Calculated properties

We ran DFT-PBE on SnCdTeSe [C2] and found that its atomic volume is 28.7 Å3/atom.
When CuPt-ordered InSb0.5As0.5 [R3m] (+2.4% biaxial strain in the (0001) plane) is calculated with PET-OMat-S (machine-learned potential), the atomic volume is 34.3 Å3/atom.
We ran DFT-PBEsol on orthorhombic ZnGeCSe [I212121] (+4.5% biaxial strain in the (100) plane) and found that its atomic volume is 17.2 Å3/atom.
When hexagonal ordered Ge0.5Si0.5O2 [P63mc] (at 20 GPa) is calculated with PET-OMAD-S (machine-learned potential), the atomic volume is 16.8 Å3/atom.
We ran DFT (r2SCAN) on monoclinic sodium scandium zinc phosphide NaScZn4P4 [P2/m] and found that its atomic volume is 17.7 Å3/atom.
In experiments on unstrained ZrPdSn (F-43m), the volume is 21.05 Å³/atom (diffraction). We ran DFT-PBE on half-Heusler ZrPdSn (+0.75% biaxial strain in the (111) plane) and found that its atomic volume is 22.0 Å3/atom.
We ran PET-OMAD-S (machine-learned potential) on tetragonal ordered W0.75Mo0.25Ge0.75Si1.25 [P4mm] (-1.2% biaxial strain in the (001) plane) and found that its atomic volume is 13.7 Å3/atom.
When orthorhombic ordered Rb0.5K0.5AlF4 [Cmmm] is calculated with r²SCAN+rVV10, the atomic volume is 13.1 Å3/atom.
We ran DFT (LDA) on In3Sn [Cmmm] (-0.75% biaxial strain in the (010) plane) and found that its atomic volume is 24.9 Å3/atom.
We ran DFT (r2SCAN) on orthorhombic potassium scandium lead oxide KScPb2O6 [Amm2] (at 4 GPa) and found that its atomic volume is 14.7 Å3/atom.
When Pb5C4Ge [R3m] (at 1.5 GPa) is calculated with PW91, the atomic volume is 21.9 Å3/atom.
We ran PET-OMAD-S (machine-learned potential) on orthorhombic Na6CTe [Pmmm] and found that its atomic volume is 31.7 Å3/atom.
We ran rigid-ion Morse (force field) on orthorhombic ordered Mg0.5Zn0.5O [Ima2] and found that its atomic volume is 11.9 Å3/atom.
In the lab, unstrained Mg2As2O7 (C2/m) shows a volume of 11.77 Å³/atom (diffraction). When thortveitite-type Mg2As2O7 (-1% uniaxial strain along [100]) is calculated with DFT-PBE, the atomic volume is 12.2 Å3/atom.
Experiment gives Li (P63/mmc) a volume of 21.34 Å³/atom (78 K, diffraction). When hcp Li [P63/mmc] is calculated with SevenNet-l3i5 (machine-learned potential), the atomic volume is 20.1 Å3/atom.
When Bi2FeAlO6 [P4/mmm] is calculated with CHGNet 0.3.0 (machine-learned potential), the atomic volume is 11.6 Å3/atom.
When tetragonal Ga2AlPAs2 [I-4m2] is calculated with DFT (r2SCAN), the atomic volume is 22.1 Å3/atom.
When PdNi [R-3m] (-1.5% biaxial strain in the (0001) plane) is calculated with MEAM (force field), the atomic volume is 12.9 Å3/atom.
We ran DFT-PBE on tetragonal intermetallic TiMoAl6 [P4/mmm] (+1% uniaxial strain along [001]) and found that its atomic volume is 15.5 Å3/atom.
When Sr2CuWO6 (I4/m) is measured, the volume is 12.40 Å³/atom (diffraction). When tetragonal strontium copper tungsten oxide Sr2CuWO6 [I4/m] is calculated with PET-OMat-S (machine-learned potential), the atomic volume is 12.9 Å3/atom.
We ran DFT-PBEsol on Ti8Ge7C [F-43m] and found that its atomic volume is 21.4 Å3/atom.
We ran DFT (LDA) on tetragonal intermetallic V13Cu3 [P4/mmm] and found that its atomic volume is 12.4 Å3/atom.
When monoclinic ordered Al0.25Sc0.5Ga0.25N [C2/m] is calculated with DFT-PBEsol, the atomic volume is 10.0 Å3/atom.
We ran DFT-PBE on trigonal TiSi3C4 [P3m1] and found that its atomic volume is 11.1 Å3/atom.